First-principles data

HSE06+BSE predicts that MgLa2HfO6 [R3, rhombohedral] (at the lattice parameters of MgY2HfO6) (remark: doubtful) has an E_b^exc of the direct-exciton ground state of 0.679 eV, an optical gap (lowest bright exciton) of 5.760 eV, an absorption edge at α = 10 μm⁻¹ of 5.721 eV, a 589 nm reflectivity of 13.28 % and a real part of the complex refractive index at 589 nm of 2.147. r²SCAN+rVV10 predicts that Pb3Cd2S5 [R3m, rhombohedral] has a m_e* of 0.27 m₀. PBEsol gives MnAu5 [Pmmn] (spins ferromagnetic) a DOS within ~0.4 eV of E_F of 0.385 states/eV per atom, a spin polarisation of the electronic states near the Fermi level of -29.19 % and a max. atomic spin moment m_s of 3.958 μ_B. PBEsol gives AgNi2AsO6 [R3] (spins alternating (10-11) planes) a max. atomic spin moment m_s of 1.360 μ_B and a total energy relative to the FM-initialised calculation of 0.17 meV per Ni atom. PET-OMat-S+D3(BJ) (machine-learned potential) gives CH6BF4N3 [R3m] (at 2 GPa) an atomic volume of 8.3 A^3/atom. In experiments on CH6BF4N3 (R3m) at ambient pressure, the volume is 9.73 Å³/atom (diffraction). SCAN+rVV10 predicts that C18H12 [C2/c] (at 1 GPa) has a harmonic mean of the directional hole effective masses of 1.746 m₀. r2SCAN predicts that PbHg4S5 [I4/mmm, tetragonal] (external pressure of 2 GPa) has a DOS within ~0.2 eV of E_F of 0.238 states/eV per atom. SevenNet-l3i5 (machine-learned potential) gives TiPdAu [I4mm, tetragonal] a lowest zone-centre optic mode frequency (negative when imaginary) of 121.2 cm-1. HSE06+D3(BJ) predicts that CH3F [P21/c, monoclinic] (remark: doubtful) has a harmonic mean of the directional hole effective masses of 2.744 m₀. r2SCAN gives ZrV2Te4 [Cm, monoclinic] an average Te-site bond length (first coordination sphere) of 2.872 Å. MS0 predicts that Sr8RuIrO12 [R-3] (remark: doubtful: it includes the strain energy of another functional's geometry) has an E_form of -2.45 eV/atom. HSE06 predicts that In3AlAs4 [Cmmm] has a calculated VBM–CBM gap of 0.00 eV. r²SCAN+SOC gives MgLu2B6 [P6/mmm, hexagonal] (33% unlike-species pairs, P6/mmm ordering) a calculated VBM–CBM gap of 0.00 eV. r²SCAN+rVV10 gives WSe2 [P-6m2, hexagonal] (external pressure of 0.5 GPa) a (V − V_0)/V_0 of -1.307 %. GAM gives TiSiO4 [P21, monoclinic] (remark: doubtful: it includes the strain energy of another functional's geometry) an E_form of -2.62 eV/atom. r2SCAN predicts that Mg2CdY3Cu3 [Amm2, orthorhombic] has a cell length a of 3.946 Å, a lattice parameter b of 12.90 Å, a unit cell dimension c of 7.444 Å, a density of 5.421 g/cm3, an average nearest-neighbor distance of 2.819 Å and a shortest Y–X distance (X in the first shell) of 2.979 Å. OFR2 gives BaHfSn2O6 [P4mm, tetragonal] a m_e* of 0.54 m₀. PBEsol gives MgPd4Zn3 [P4/mmm, tetragonal] a lowest zone-centre optic mode frequency (negative when imaginary) of 107.5 cm-1. r2SCAN gives MoCu12 [Im-3, cubic] an atomic volume of 12.5 A^3/atom. r2SCAN gives Ag2SnBiTe4 [P2/m, monoclinic] an atomic volume of 28.7 A^3/atom. PBEsol predicts that B-type Y2O3 (external pressure of 5 GPa) has an atomic volume of 13.1 A^3/atom. In experiments on Y2O3 (Ia-3) at ambient pressure, the volume is 14.89 Å³/atom (diffraction). r²SCAN+D3(BJ) gives Sc2Si4O11 [P-1, triclinic] (external pressure of 1.5 GPa) (remark: doubtful) a harmonic mean of the directional hole effective masses of 5.656 m₀. r²SCANh gives BaSnZrTiO6 [P4mm, tetragonal] a calculated min. direct gap of 3.164 eV. PBEsol predicts that Pd6Ga [R-3] has a lowest zone-centre optic mode frequency (negative when imaginary) of 12.66 cm-1.